crystal, space group, system, functional, remark, result, experimental value
tetragonal Co2B (dicobalt boride), "I4/mcm, tetragonal", -, PBEsol, -, lattice parameter along the a axis 4.903 angstrom; c-axis length 4.187 angstrom, "a = 5.016, c = 4.22 Å (diffraction)"
farringtonite Mg3(PO4)2, P21/c, -, r2SCAN+rVV10, -, volume 12.0 Å^3/atom, volume = 10.99 Å³/atom (diffraction)
fergusonite samarium niobate, -, -, r²SCAN, "of the electrons alone, at long wavelengths", optical refractive index 2.11; optical anisotropy Δn 0.109, -
antifluorite potassium selenide, -, after r2SCAN+rVV10 structural relaxation, r2SCAN0, -, calculated E_g (direct) 4.05 eV, -
Zn3As2, P42/nmc, -, revPBE, -, lattice parameter along the a axis 8.513 angstrom; c-axis length 12.005 angstrom, "a = 8.316, c = 11.76 Å (Zn3P2 type)"
β-germanium(IV) nitride, -, -, HSE06+D3, -, calculated E_g 3.93 eV, -
cubic Ni3S4 (trinickel tetrasulfide), "Fd-3m, cubic", -, vdW-DF3-opt2, -, lattice parameter along the a axis 9.399 angstrom, a = 9.48 Å
cubic MgCu2, "Fd-3m, cubic", -, HSEsol, -, lattice parameter along the a axis 6.987 angstrom, a = 7.021 Å (diffraction)